Computed values

[DFT-HSE06] Cd7 Mg1 S1 Se7 in P3m1, trigonal: a = 4.310 Å, lattice parameter c = 28.07 Å, mass density = 5.133 g cm⁻³, avg. NN distance rNN = 2.622 Å, min. Se–1NN distance = 2.584 Å, maximum distance from Se to its first-shell neighbors = 2.668 Å
[DFT-PBEsol] zinc silicate-II: a = 7.019 Å, lattice parameter c = 6.427 Å, mass density = 4.674 g cm⁻³, avg. NN distance rNN = 1.734 Å; vs experiment: a = 7.007, c = 6.464 Å (diffraction structure refinement); Zn2SiO4 (rhombohedral, R-3): density = 4.2 g/cm³
[DFT-r2SCAN] As2 Ga5 N3 in R3m, rhombohedral, at 7.5 GPa: a = 3.424 Å, lattice parameter c = 43.09 Å, mass density = 6.154 g cm⁻³, avg. NN distance rNN = 2.041 Å, min. Ga–1NN distance = 1.907 Å, maximum distance from Ga to its first-shell neighbors = 2.331 Å
[DFT-r2SCAN] HfO2 in Pca21, -1.5% uniaxial strain along [001]: a = 5.237 Å, b-axis length = 5.027 Å, lattice parameter c = 4.962 Å, mass density = 10.70 g cm⁻³, avg. NN distance rNN = 2.051 Å, min. O–1NN distance = 2.025 Å; vs experiment: unstrained HfO2 (phase not stated): density = 10.108 g/cm³ (X-ray diffraction)
[DFT-r2SCAN] Y2CrN in C2/m: a = 5.981 Å, b-axis length = 3.453 Å, lattice parameter c = 8.182 Å, mass density = 4.941 g cm⁻³, avg. NN distance rNN = 2.632 Å, mean bond length at the Cr site for 12-fold coordination = 3.366 Å
[DFT-r2SCAN] Ga1 In1 N4 Sc2 in P2/m, monoclinic, +0.8% biaxial strain in the (001) plane: a = 5.460 Å, b-axis length = 3.227 Å, lattice parameter c = 5.526 Å, mass density = 5.998 g cm⁻³, avg. NN distance rNN = 2.233 Å, min. Sc–1NN distance = 2.218 Å
[DFT-r2SCAN] Rb2TeO4 in I-42m: a = 6.687 Å, lattice parameter c = 9.251 Å, mass density = 2.911 g cm⁻³, avg. NN distance rNN = 2.109 Å
[DFT-r2SCAN] Mg2 Si2 Y1 in P4/mmm, tetragonal: a = 4.175 Å, lattice parameter c = 5.783 Å, mass density = 3.191 g cm⁻³, avg. NN distance rNN = 2.635 Å, mean bond length at the Mg site for 8-fold coordination = 2.838 Å
[DFT-r2SCAN] Ge1 Si3 in R-3, rhombohedral, +0.5% uniaxial strain along [0001]: a = 9.497 Å, lattice parameter c = 5.832 Å, mass density = 3.431 g cm⁻³, avg. NN distance rNN = 2.345 Å, min. Ge–1NN distance = 2.431 Å, maximum distance from Ge to its first-shell neighbors = 2.447 Å
[DFT-r2SCAN] Ga2 Rh1 V5 in P-4m2, tetragonal: a = 4.712 Å, lattice parameter c = 4.805 Å, mass density = 7.735 g cm⁻³, avg. NN distance rNN = 2.417 Å
[DFT-r2SCAN] Ca1 S4 Sr3 in Cmmm, orthorhombic: a = 8.431 Å, b-axis length = 11.92 Å, lattice parameter c = 4.215 Å, mass density = 3.381 g cm⁻³, avg. NN distance rNN = 2.954 Å, mean bond length at the Sr site for 6-fold coordination = 2.998 Å
[DFT-r2SCAN] Ba1 Br1 H1 O1 in P3m1, trigonal: a = 4.497 Å, lattice parameter c = 5.019 Å, mass density = 4.425 g cm⁻³, avg. NN distance rNN = 1.873 Å, mean bond length at the Ba site for 3-fold coordination = 2.628 Å